DFT results

Ba₃GeSe₄ (Pm3̄m, #221) / PBE / calculated smallest direct gap 1.257 eV
FeNiSi2 (Pmn21) / PET-OMat-S (machine-learned potential) / volume 11.9 Å³/atom
Ta3WSi8 (C2) / r2SCAN / mean distance from the Ta site to its 10 nearest neighbours 2.695 Å
ditantalum pentoxide (I4/mmm, #139) / PBEsol / calculated smallest direct gap 1.590 eV [experiment: Ta2O5 (Amm2): band gap = 4.0 eV (powder, diffuse reflectance)]
SnTiN₂ (R3̄m, #166), at p = 5 GPa / PBE / calculated band gap 0.00 eV
YAlN₂ (P6̄m2, #187) / LDA / hole mass (harmonic mean over directions) 0.262 m_e
TaSi3C4 (P3m1) / revPBE (remark: doubtful: it includes the strain energy of another functional's geometry) / formation energy -0.13 eV/atom
Nb₄Ni₂B (Fd3̄m, #227) / PBE / lattice constant a 11.83 Å
AlBiO₄ (P3₁21, #152) / MACE-MPA-0 (machine-learned potential) / volume 16.2 Å³/atom
PtMoS4 (P2/m) / rev-vdW-DF2 / formation energy -0.46 eV/atom
ZrTi₃NbN₅ (I4mm, #107) / PET-OMat-S (machine-learned potential) / elastic constant C44 109.8 GPa / Poisson's ratio (Hill average) 0.282 / longitudinal speed of sound in a polycrystal 8.454 km/s / transverse speed of sound in a polycrystal 4.659 km/s / elastic Debye temperature 705.5 K
cadmium metaarsenate (P3̄1m, #162), +3% (0001) biaxial strain / GW (G0W0 from PBE) / calculated smallest direct gap 3.413 eV
lanthanum scandium oxide (P3m1, #156) / GW (G0W0 from PBE) / calculated smallest direct gap 5.452 eV [experiment: LaScO3 (Pnma): band gap = 6.0 eV (onset of optical conductivity)]
NiMn (Amm2, #38), at p = 10 GPa / MEAM (force field) / volume 11.1 Å³/atom [experiment: NiMn (P4/mmm) at ambient pressure: volume = 11.89 Å³/atom (diffraction)]
WMoS4 (P-6m2), -1.2% biaxial strain in the (0001) plane / PBEsol+SOC / hole mass (harmonic mean over directions) 0.727 m_e
Sn5GeSi4 (Imm2) / LDA (remark: without LO-TO splitting) / highest zone-center phonon 378 cm-1
SrZrC₂I₂ (Cm, #8), +1.6% (001) biaxial strain / PBE+D3(BJ) / lattice constant a 7.357 Å / lattice constant b 3.919 Å / lattice constant c 10.33 Å / density 5.101 g/cm³ / mean distance to the nearest neighbour 2.281 Å / shortest distance from Zr to its first shell of neighbours 2.198 Å
HfNbCN (P3m1, #156), in the unit cell of VNbCN / PBEsol / density of states within about 0.2 eV of the Fermi level 0.183 states/eV per atom / mean Fermi velocity 5.334 10⁵ m/s
zinc-blende aluminium arsenide (F4̄3m, #216), sheared by +1.5% between the [001] and [110] axes / GFN1-xTB (tight binding) / energy relative to the unstrained cell 0.568 meV/atom / shear stress 0.569 GPa
CoTi (Pm3̄m, #221) / AM05 (remark: doubtful) / magnetic moment 0.00 μB/atom
Na₂H₄NiSe₂O₁₀ (P1̄, #2), -1% (100) biaxial strain / mBJ / magnetic moment 0.11 μB/atom
Co3Sn2Se2 (R-3m) / PBE / calculated band gap 0.00 eV
Ag₂Fe₂Si₂O₇ (Ama2, #40) / PBE+U / lattice constant a 13.88 Å / lattice constant b 9.927 Å / lattice constant c 5.167 Å
TlI-type silver monochloride / PBEsol / mean electronic relative permittivity 5.951 / long-wavelength refractive index (mean over directions) 2.439 [experiment: AgCl (NaCl type, Fm-3m): electronic permittivity = 4 (infrared reflectivity oscillator fit); AgCl (face centered cubic, Fm-3m): refractive index = 2.07 (at 600 nm)]